Calculated properties

1. Hf2Ti3Rh (R-3m): SevenNet-l3i5 (machine-learned potential) atomic volume 18.2 A^3/atom
2. CsPbSbBr6 (P312): r²SCAN atomic volume 44.3 A^3/atom
3. AcLaTl2Se2S2 (P2/m): SevenNet-l3i5 (machine-learned potential) atomic volume 32.4 A^3/atom
4. CsInF2Cl2 (P4/mmm): PBEsol+D3(BJ) atomic volume 24.3 A^3/atom
5. YCuTe2 (Cm): r²SCAN atomic volume 28.2 A^3/atom
6. LaSeO (Cmce): MACE-MPA-0 (machine-learned potential) atomic volume 21.0 A^3/atom
7. Ca3WO6 (C2/m), -1.5% uniaxial strain along [100]: r²SCAN atomic volume 13.0 A^3/atom [lab value: unstrained Ca3WO6 (P21/c): volume = 12.91 Å³/atom (diffraction)]
8. Zr3MoSi2 (Fmm2): HSE06 atomic volume 17.7 A^3/atom
9. ordered ZnS0.5Te0.5 (P3m1), ε_[0001] = +1.5%, uniaxial: N12 atomic volume 23.7 A^3/atom
10. PtCu2Sn2 (P-6m2): r²SCAN atomic volume 18.3 A^3/atom
11. GaAl2Sb3 (Imm2): optB88-vdW atomic volume 30.3 A^3/atom
12. Si2GeC (P-4m2): LAK atomic volume 15.6 A^3/atom
13. Y3Pt2NiGa3 (P-62m): GGA-PBEsol atomic volume 18.5 A^3/atom
14. Cd2MgHg2ZnS6 (Cm): PET-OMAD-S (machine-learned potential) atomic volume 23.5 A^3/atom
15. Ti3InZn2 (P4/mmm): LDA atomic volume 15.4 A^3/atom
16. Y2C electride (R-3m): PET-OMAD-S (machine-learned potential) atomic volume 22.2 A^3/atom [lab value: volume = 22.71 Å³/atom (diffraction)]
17. MnPd2 (Immm): MACE-MPA-0 (machine-learned potential) (remark: not the ground state) atomic volume 15.4 A^3/atom
18. LaTi2PdAu (I4mm): GGA-PBEsol atomic volume 20.9 A^3/atom
19. Cs2SCl4IBr (I4mm): r2SCAN+SOC atomic volume 33.1 A^3/atom
20. CsRbBr2F2 (I4mm): optPBE-vdW atomic volume 29.7 A^3/atom
21. LiGaS2 (I-42d): SevenNet-l3i5+D3(BJ) (machine-learned potential) atomic volume 19.4 A^3/atom [lab value: LiGaS2 (Pna21): volume = 19.90 Å³/atom (diffraction)]
22. HfNbSe4 (P2/m): optPBE-vdW atomic volume 24.4 A^3/atom
23. CdZn2Te3 (P3m1): Stillinger-Weber (force field) atomic volume 30.1 A^3/atom
24. ZrIn2Ga (I4/mmm): LDA atomic volume 19.6 A^3/atom